Computed values

tetragonal O4 Si1 Sn1 (I-4, no. 82) was studied in optB88-vdW, where its stiffness matrix element C33 equals 35.38 GPa, its stiffness matrix element C44 equals 13.44 GPa, its Voigt-Reuss-Hill Poisson ratio ν_VRH equals 0.330, its longitudinal sound velocity vl (polycrystalline) equals 3.356 km s⁻¹, its aggregate shear-wave velocity VS equals 1.692 km s⁻¹ and its elastic Debye temperature θD equals 221.7 K.
As measured, InP (F-43m) has a Poisson's ratio of 0.36, a longitudinal speed of sound of 5.13 km/s and a transverse speed of sound of 3.1 km/s. As measured, InP (zinc blende, F-43m) has a microindentation hardness of 430 kgf/mm² (20 g load, PMT-3 microhardness tester). Within PBEsol, wurtzite InP (P63mc) is found to have a stiffness matrix element C33 of 131.8 GPa, a stiffness matrix element C44 of 26.71 GPa, a Voigt-Reuss-Hill Poisson ratio ν_VRH of 0.294, a Vickers hardness (empirical model) of 4.863 GPa, a longitudinal sound velocity vl (polycrystalline) of 4.802 km s⁻¹ and an aggregate shear-wave velocity VS of 2.595 km s⁻¹.
MgGeN2 (P3m1) was studied in LDA, where its stiffness matrix element C33 equals 283.8 GPa, its stiffness matrix element C44 equals 52.85 GPa, its Voigt-Reuss-Hill Poisson ratio ν_VRH equals 0.281, its longitudinal sound velocity vl (polycrystalline) equals 7.308 km s⁻¹, its aggregate shear-wave velocity VS equals 4.035 km s⁻¹ and its elastic Debye temperature θD equals 586.3 K.
Within PBE, trigonal In1 Li1 Se1 Te1 (P3m1, no. 156) is found to have a stiffness matrix element C33 of 52.52 GPa, a stiffness matrix element C44 of 7.02 GPa, a Voigt-Reuss-Hill Poisson ratio ν_VRH of 0.334, a longitudinal sound velocity vl (polycrystalline) of 3.073 km s⁻¹, an aggregate shear-wave velocity VS of 1.533 km s⁻¹ and an elastic Debye temperature θD of 175.3 K.
Pb7Sn (P3m1) was studied in PBEsol, where its stiffness matrix element C33 equals 49.04 GPa and its stiffness matrix element C44 equals 7.07 GPa.
tetragonal S1 Se1 Zn2 (P-4m2, no. 115) was studied in PBE+D4, where its stiffness matrix element C33 equals 95.26 GPa, its stiffness matrix element C44 equals 41.25 GPa, its Voigt-Reuss-Hill Poisson ratio ν_VRH equals 0.313, its longitudinal sound velocity vl (polycrystalline) equals 4.820 km s⁻¹, its aggregate shear-wave velocity VS equals 2.516 km s⁻¹ and its elastic Debye temperature θD equals 302.9 K.
CuAu-ordered Ga2PAs was studied in PBE, where its stiffness matrix element C33 equals 112.1 GPa, its stiffness matrix element C44 equals 57.29 GPa, its Voigt-Reuss-Hill Poisson ratio ν_VRH equals 0.227, its Vickers hardness (empirical model) equals 6.933 GPa, its longitudinal sound velocity vl (polycrystalline) equals 5.325 km s⁻¹ and its aggregate shear-wave velocity VS equals 3.166 km s⁻¹.
Within PBEsol, tetragonal N3 Ti2 Zr1 (I4/mmm, no. 139) is found to have a stiffness matrix element C33 of 569.8 GPa and a stiffness matrix element C44 of 141.7 GPa.
Within PBE+D3, defect chalcopyrite CdGa2Se4 (I-4, no. 82) is found to have a stiffness matrix element C33 of 50.20 GPa, a stiffness matrix element C44 of 27.13 GPa, a Voigt-Reuss-Hill Poisson ratio ν_VRH of 0.283, a longitudinal sound velocity vl (polycrystalline) of 3.474 km s⁻¹, an aggregate shear-wave velocity VS of 1.911 km s⁻¹ and an elastic Debye temperature θD of 213.7 K.
Within GFN1-xTB (tight binding), trigonal Ge1 Si1 (P3m1, no. 156) is found to have a stiffness matrix element C33 of 141.8 GPa and a stiffness matrix element C44 of 30.99 GPa.
As measured, HfO2 (phase not stated) has a Poisson's ratio of 0.2. rutile HfO2 (P4_2/mnm, no. 136) was studied in LDA, where its stiffness matrix element C33 equals 513.4 GPa, its stiffness matrix element C44 equals 110.3 GPa and its Voigt-Reuss-Hill Poisson ratio ν_VRH equals 0.306.
Within r2SCAN, MgZn2O3 (P63mc) (on the lattice of CdZn2O3) is found to have a stiffness matrix element C33 of 167.0 GPa, a stiffness matrix element C44 of 44.07 GPa, a Voigt-Reuss-Hill Poisson ratio ν_VRH of 0.252, a longitudinal sound velocity vl (polycrystalline) of 5.997 km s⁻¹, an aggregate shear-wave velocity VS of 3.453 km s⁻¹ and an elastic Debye temperature θD of 483.4 K.
TaW2N3 (P-6m2) was studied in PBE, where its stiffness matrix element C33 equals 702.3 GPa and its stiffness matrix element C44 equals 130.2 GPa.
In experiments on Al1 N1 (wurtzite, P63mc), the Poisson's ratio is 0.239. Within rev-vdW-DF2, hexagonal Al1 N1 (P-6m2, no. 187) is found to have a stiffness matrix element C33 of 38.46 GPa, a stiffness matrix element C44 of 35.85 GPa and a Voigt-Reuss-Hill Poisson ratio ν_VRH of 0.294.
hexagonal GaTe was studied in LDA, where its stiffness matrix element C33 equals 37.66 GPa, its stiffness matrix element C44 equals 11.10 GPa and its Voigt-Reuss-Hill Poisson ratio ν_VRH equals 0.247.
Within PBEsol, Ba2ZrSnO6 (P4/mmm) is found to have a stiffness matrix element C33 of 308.4 GPa, a stiffness matrix element C44 of 88.88 GPa, a Voigt-Reuss-Hill Poisson ratio ν_VRH of 0.245, a longitudinal sound velocity vl (polycrystalline) of 6.530 km s⁻¹, an aggregate shear-wave velocity VS of 3.793 km s⁻¹ and an elastic Debye temperature θD of 515.9 K.
Within PBE, theta-TaN (P-6m2, no. 187) is found to have a stiffness matrix element C33 of 806.8 GPa and a stiffness matrix element C44 of 233.8 GPa.
Within PBEsol, hexagonal Hf1 Mg1 Si1 (P6_3/mmc, no. 194) is found to have a stiffness matrix element C33 of 192.3 GPa, a stiffness matrix element C44 of 75.78 GPa, a Voigt-Reuss-Hill Poisson ratio ν_VRH of 0.278, a longitudinal sound velocity vl (polycrystalline) of 4.984 km s⁻¹, an aggregate shear-wave velocity VS of 2.763 km s⁻¹ and an elastic Debye temperature θD of 354.1 K.
Within PBE+D3(BJ), trigonal Ga4 S1 Se3 (P3m1, no. 156) is found to have a stiffness matrix element C33 of 35.66 GPa and a stiffness matrix element C44 of 10.65 GPa.
Within PBE, tetragonal Al1 Ga2 Sb3 (I-4m2, no. 119) is found to have a stiffness matrix element C33 of 73.32 GPa, a stiffness matrix element C44 of 36.25 GPa, a Voigt-Reuss-Hill Poisson ratio ν_VRH of 0.235, a Vickers hardness (empirical model) of 4.396 GPa, a longitudinal sound velocity vl (polycrystalline) of 4.174 km s⁻¹ and an aggregate shear-wave velocity VS of 2.455 km s⁻¹.
tetragonal Ag2 Ca1 Ge1 O4 (I-42m, no. 121) was studied in LDA, where its stiffness matrix element C33 equals 112.3 GPa, its stiffness matrix element C44 equals 7.70 GPa, its Voigt-Reuss-Hill Poisson ratio ν_VRH equals 0.454, its longitudinal sound velocity vl (polycrystalline) equals 4.681 km s⁻¹, its aggregate shear-wave velocity VS equals 1.363 km s⁻¹ and its elastic Debye temperature θD equals 189.1 K.
hexagonal ZnSe was studied in LDA, where its stiffness matrix element C33 equals 123.8 GPa and its stiffness matrix element C44 equals 20.69 GPa.
Within PBE, trigonal Al1 N3 Ti2 (P-3m1, no. 164) is found to have a stiffness matrix element C33 of 536.0 GPa and a stiffness matrix element C44 of 181.9 GPa.
Within PBEsol, tetragonal Al2 As1 Ga2 Sb3 (P-4m2, no. 115) is found to have a stiffness matrix element C33 of 86.60 GPa, a stiffness matrix element C44 of 39.39 GPa, a Voigt-Reuss-Hill Poisson ratio ν_VRH of 0.263, a Vickers hardness (empirical model) of 4.756 GPa, a longitudinal sound velocity vl (polycrystalline) of 4.520 km s⁻¹ and an aggregate shear-wave velocity VS of 2.564 km s⁻¹.
Within optB88-vdW, hexagonal Re1 S1 Se1 (P-6m2, no. 187) is found to have a stiffness matrix element C33 of 57.11 GPa and a stiffness matrix element C44 of 15.68 GPa.
Within PBE+D3(BJ), SnHfS2Se2 (P3m1) (on the lattice of SnPtS2Se2) is found to have a stiffness matrix element C33 of 96.02 GPa, a stiffness matrix element C44 of 24.06 GPa and a Voigt-Reuss-Hill Poisson ratio ν_VRH of 0.279.
As measured, Si (Fd-3m) has a Vickers hardness of 12 GPa, a longitudinal speed of sound of 8.47 km/s and a transverse speed of sound of 5.34 km/s. As measured, Si (diamond, Fd-3m) has a Poisson's ratio of 0.27 (single crystal, 300 K). hexagonal diamond Si (P63/mmc) was studied in PBEsol, where its stiffness matrix element C33 equals 210.3 GPa, its stiffness matrix element C44 equals 46.75 GPa, its Voigt-Reuss-Hill Poisson ratio ν_VRH equals 0.236, its Vickers hardness (empirical model) equals 9.080 GPa, its longitudinal sound velocity vl (polycrystalline) equals 8.661 km s⁻¹ and its aggregate shear-wave velocity VS equals 5.092 km s⁻¹.
Within PBEsol, CsGaF4 (I-4m2) is found to have a stiffness matrix element C33 of 21.45 GPa and a stiffness matrix element C44 of 7.92 GPa.
Within LDA, tetragonal Br1 I1 Rb2 (P4/mmm, no. 123) (same cell size and shape as Cs2BrI) is found to have a stiffness matrix element C33 of 33.40 GPa and a stiffness matrix element C44 of 4.75 GPa.
Within LDA, hexagonal Ga1 N1 (P6_3/mmc, no. 194) (at 10 gigapascals) is found to have a stiffness matrix element C33 of 252.2 GPa and a stiffness matrix element C44 of 119.3 GPa.
Within PBEsol, wurtzite BP (P6_3mc, no. 186) is found to have a stiffness matrix element C33 of 465.4 GPa and a stiffness matrix element C44 of 133.8 GPa.
Within PBEsol, trigonal Cd2 Se3 Zn1 (P3m1, no. 156) is found to have a stiffness matrix element C33 of 96.09 GPa, a stiffness matrix element C44 of 15.79 GPa, a Voigt-Reuss-Hill Poisson ratio ν_VRH of 0.352, a longitudinal sound velocity vl (polycrystalline) of 3.782 km s⁻¹, an aggregate shear-wave velocity VS of 1.806 km s⁻¹ and an elastic Debye temperature θD of 203.5 K.